SnPtSe$_{4}$ (P2/m), in the TiPtSe$_{4}$ lattice; DFT (PBE); computed VBM–CBM gap: 0.00 eV
ordered CdSe$_{0.25}$Te$_{0.75}$ (P3m1), +1% (0001) biaxial strain; HSE06@PBE; computed VBM–CBM gap: 1.04 eV
Ag$_{2}$PtO$_{2}$ (R$\bar{3}$m), in the Ag$_{2}$NiO$_{2}$ lattice; DFT (PBE); computed VBM–CBM gap: 0.00 eV
rocksalt caesium chloride; GW (G0W0@PBE); computed VBM–CBM gap: 7.65 eV [experimental value: CsCl (CsCl type, Pm-3m): band gap 8.3 eV (mostly low-temperature values)]
ordered Si$_{0.5}$Ge$_{0.5}$ (Pmma); GW (G0W0@PBE); computed VBM–CBM gap: 0.86 eV [experimental value: Si0.5Ge0.5 (alloy, amorphous): optical gap 1.43 eV (film, hydrogenated a-Si,Ge:H, about 50 at.% Ge, magnetron sputtered, Tauc plot)]
SrZn$_{2}$Sb$_{2}$ (P$\bar{3}$m1), +3% uniaxial deformation along [11$\bar{2}$0]; DFT (PBEsol); computed VBM–CBM gap: 0.00 eV [experimental value: unstrained SrZn2Sb2 (P-3m1): band gap 0.27 eV (polycrystal, thermal gap from the Seebeck maximum)]
TaSi$_{3}$C$_{4}$ (P3m1), [0001] axis strained by +1.6%, remaining dimensions unchanged; DFT (PBE); computed VBM–CBM gap: 0.00 eV
LiAuTe (Fddd), [010] axis strained by +3%, remaining dimensions unchanged; DFT-LDA; computed VBM–CBM gap: 1.22 eV
Al2PAs (R3m), +2% biaxial strain in the (0001) plane, other dimensions held; HSE06@PBE; computed VBM–CBM gap: 2.15 eV
CuSc2Al3O8 (P1); r2SCAN meta-GGA; computed VBM–CBM gap: 2.23 eV
La$_{2}$BiF$_{2}$Cl (P4mm); HSE06 hybrid DFT; computed VBM–CBM gap: 0.60 eV
germanium(IV) iodide (GeI$_{4}$) (P$\bar{4}$3m), in the SnI$_{4}$ lattice; r²SCAN+D3(BJ); computed VBM–CBM gap: 1.34 eV
ordered Cd$_{0.5}$Zn$_{0.5}$Te (R3m); GLLB-SC; computed VBM–CBM gap: 1.19 eV
moschelite (mercury(I) iodide); HSE06 hybrid DFT; computed VBM–CBM gap: 2.25 eV [experimental value: band gap 2.37 eV (at 300 K, by optical absorption, on a single crystal)]
ordered Mg$_{0.5}$Hg$_{0.5}$S (R3m), -2.4% uniaxial deformation along [11$\bar{2}$0]; GW (G0W0@PBEsol); computed VBM–CBM gap: 1.51 eV
layered perovskite Li$_{2}$La$_{2}$Ti$_{3}$O$_{10}$, P = 8 GPa; PBEsol+U; computed VBM–CBM gap: 2.44 eV [experimental value: Li2La2Ti3O10 (I4/mmm) at ambient pressure: band gap 3.64 eV (powder)]